First-principles data

Compound  Symmetry  System  expt.  Method  Result
B1 KH  -  -  -  PBE  calculated band gap 3.4 eV
perovskite KMgF3  Pm-3m  +2.4% biaxial strain in the (001) plane  -  PET-OMAD-S (machine-learned potential)  energy relative to the unstrained cell 6.527 meV/atom; mean in-plane stress, positive in tension 3.260 GPa
Al2AsSb  P-4m2  -2% biaxial strain in the (001) plane  -  PBEsol  transverse speed of sound in a polycrystal 2.855 km/s; elastic Debye temperature 322.6 K
CsCl-type YCu  -  -  Poisson's ratio 0.3 (from measured elastic constants); YCu (Pnma): Debye temperature 260 K (calorimetric, calorimetry 2-80 K)  PBEsol  highest zone-centre vibration of the computed cell 166.2 cm⁻¹; Poisson's ratio (Hill average) 0.289; longitudinal speed of sound in a polycrystal 4.521 km/s; transverse speed of sound in a polycrystal 2.464 km/s; elastic Debye temperature 301.0 K
ZrNi2Si2  No. 139  -  -  LDA  density of states within about 0.2 eV of the Fermi level 0.562 states/eV per atom
δ-AuSn  -  +3% biaxial strain in the (11-20) plane, other dimensions held  -  PBEsol  density of states within about 0.2 eV of the Fermi level 0.337 states/eV per atom; mean Fermi velocity 11.17 10⁵ m/s; energy relative to the unstrained cell 23.07 meV/atom; mean in-plane stress, positive in tension 5.002 GPa
rock-salt CaO  Fm-3m  -  smallest direct gap 6.88 eV (NaCl structure, 2 K, at X)  GW (G0W0 from LDA)  calculated smallest direct gap 6.542 eV
Li8Se3S  No. 221  -  -  PBEsol  energy of formation -1.3 eV/atom